Simulation summary

r2SCAN meta-GGA gives MoAl3 (Immm) (no spin) an atomic volume of 14.9 A^3/atom. In the lab, MoAl3 (Cm) shows a volume of 15.11 Å³/atom (diffraction). r2SCAN meta-GGA gives RbLiWO4 (P63) an atomic volume of 18.2 A^3/atom.